CdSn<sub>3</sub>Se<sub>4</sub> (space group No. 166) by PBEsol -> volume 25.3 Å^3/atom
Pd<sub>5</sub>AuAs (space group No. 123) by PBEsol -> volume 15.6 Å^3/atom
Rb2TeCl4Br2 (space group I4/mmm) by r2SCAN -> volume 32.3 Å^3/atom
PtNb<sub>2</sub>Te<sub>6</sub> (space group No. 12) by BEEF-vdW -> volume 28.8 Å^3/atom
MgCd<sub>8</sub> (space group No. 139) by HISS -> volume 21.8 Å^3/atom
RbYTl<sub>2</sub>I<sub>6</sub> (space group No. 146) by PET-MAD-S 1.6 (machine-learned potential) -> volume 49.1 Å^3/atom
SnSiO<sub>4</sub> (space group No. 7) by PBEsol -> volume 17.6 Å^3/atom
Ni<sub>3</sub>AgAl<sub>4</sub> (space group No. 229) by PBEsol -> volume 12.8 Å^3/atom
Sc<sub>3</sub>Rh<sub>2</sub> (space group No. 164) by r2SCAN -> volume 19.6 Å^3/atom
rutile VO<sub>2</sub> by PBEsol -> volume 9.6 Å^3/atom; vs expt.: volume 9.77 Å³/atom (diffraction)
HfSe<sub>2</sub>I<sub>2</sub> (space group No. 2) by r²SCAN+D3(BJ) -> volume 32.0 Å^3/atom
Rh2NiAl3 (space group P4/mmm) by PBEsol -> volume 12.7 Å^3/atom
Mn<sub>2</sub>Rh<sub>2</sub>CoIrSi<sub>2</sub> (space group No. 115) by PBEsol -> volume 12.5 Å^3/atom
Bi<sub>2</sub>O<sub>2</sub>Se (space group No. 139) by r2SCAN -> volume 18.6 Å^3/atom; vs expt.: volume 18.49 Å³/atom (diffraction)
PbS<sub>2</sub> (space group No. 58) by MACE-MPA-0 (machine-learned potential) -> volume 28.5 Å^3/atom
RbNa<sub>2</sub>Bi (space group No. 59) by PET-OMat-S (machine-learned potential) -> volume 40.0 Å^3/atom